[r²SCAN] Ti2Ni4ZnAl [P-3m1], on the lattice of Hf2Ni4ZnAl: bulk modulus = 115 GPa
[r²SCAN] rock-salt InAs [Fm-3m]: density = 6.859 g/cm³, mean distance to the nearest neighbour = 2.843 Å, lattice constant a = 5.685 Å, mean distance from the As site to its 6 nearest neighbours = 2.843 Å [expt.: InAs (zincblende, F-43m): density 5.67 g/cm³ (300 K)]
[GGA-PBEsol] K2SCl4I2 [I4/mmm]: volume = 29.3 Å³/atom
[PBEsol+DMFT] L10 VRh: largest lasting moment of a d shell in the paramagnet = 0.400 μB, largest instantaneous moment of a d shell = 1.927 μB, mass enhancement of the quasiparticles = 1.378
[MVS] Mn2CuIn [F-43m]: magnetic moment = 0.04 μB/atom
[GGA-PBEsol] cubic Sc2O3 [Ia-3]: calculated band gap = 3.83 eV [expt.: optical gap 5.65 eV (polycrystal, Tauc analysis of the UV absorption edge)]
[GGA-PBEsol] ScIn2YN4 [Pmm2]: transverse speed of sound in a polycrystal = 2.620 km/s, elastic Debye temperature = 351.1 K
[HSE06+D3(BJ)] monoclinic Hf2Ti2SnS10 [C2/m]: calculated smallest direct gap = 1.513 eV
[GGA-PBEsol] Ca2Ir4ZnGe3 [P-4m2]: density of states within about 0.2 eV of the Fermi level = 0.348 states/eV per atom, shear modulus (Hill average) = 44.49 GPa, Young's modulus (Hill average) = 121.3 GPa, elastic constant C11 = 203.0 GPa, elastic constant C12 = 102.0 GPa, elastic constant C13 = 130.1 GPa
[optB88-vdW] trigonal W2Re2S3Te5 [P3m1]: density of states within about 0.4 eV of the Fermi level = 0.448 states/eV per atom, spin polarisation near the Fermi level = 4.47 %, largest spin moment on one atom = 0.227 μB
[MACE-MPA-0 (machine-learned potential)] orthorhombic HfZrV6Ge4 [Amm2], -1.2% (001) biaxial strain: volume = 15.4 Å³/atom
[PET-OMat-S (machine-learned potential)] Ca8Co [Fm-3m]: formation energy = 0.06 eV/atom
[HSE] rhombohedral Cd2Zn5Se7 [R3m]: calculated smallest direct gap = 1.864 eV
[MS2] TaAl [Pm-3m]: formation energy = 0.10 eV/atom [expt.: TaAl (phase not stated): formation enthalpy -19.2 kcal/mol (298 K)]
[r²SCAN] HfZr4Zn5 [P4/mmm], +0.8% uniaxial strain along [100]: lattice constant c = 16.53 Å, density = 7.925 g/cm³, mean distance to the nearest neighbour = 2.865 Å, shortest distance from Zn to its first shell of neighbours = 2.838 Å, longest distance from Zn to its first shell of neighbours = 3.352 Å, mean transverse strain = -0.320 %
[PET-OMat-S (machine-learned potential)] rhombohedral Mg4Be3S6Se [R3m]: formation energy = -1.15 eV/atom
[GW (G₀W₀@r2SCAN)] tetragonal NbVO5 [P4/nmm], +2% strain applied along the [001] axis: calculated smallest direct gap = 3.269 eV
[SevenNet-0 (machine-learned potential)] cubic In2Ge2Te7 [Fd-3m]: elastic constant C11 = 38.55 GPa, elastic constant C12 = 37.35 GPa, elastic constant C44 = -2.44 GPa
[DFT-LDA] SnSb3 [I4/mmm]: density of states within about 0.2 eV of the Fermi level = 0.504 states/eV per atom
[GGA-PBEsol] monoclinic Mo3Ag4Cu [P2/m]: reflectance at 589 nm = 62.66 %, refractive index at 589 nm = 3.272, extinction coefficient at 589 nm = 4.098, refractive index at 193 nm = 1.306, extinction coefficient at 193 nm = 2.001
[r2SCAN+D3(BJ)] monoclinic SnGeBi4Te8 [Cm], uniaxial strain ∥ [010]: +3%, transverse dimensions constant: mean distance to the nearest neighbour = 3.029 Å, shortest distance from Bi to its first shell of neighbours = 3.045 Å, longest distance from Bi to its first shell of neighbours = 3.307 Å
[SevenNet-0 (machine-learned potential)] AlAu7 [P2/m] (remark: without LO-TO splitting): highest zone-center phonon = 143 cm-1
[HSE] orthorhombic Zn7Cu [Fmmm], -3% (010) biaxial strain: calculated band gap = 0.00 eV
[r2SCAN+D3(BJ)] monoclinic Te2O2SeS [Pm], -1% (001) biaxial strain: onset of strong absorption (10 per μm) = 2.489 eV, reflectance at 589 nm = 33.42 %, refractive index at 589 nm = 3.738, extinction coefficient at 589 nm = 0.089, refractive index at 193 nm = 1.177, extinction coefficient at 193 nm = 1.794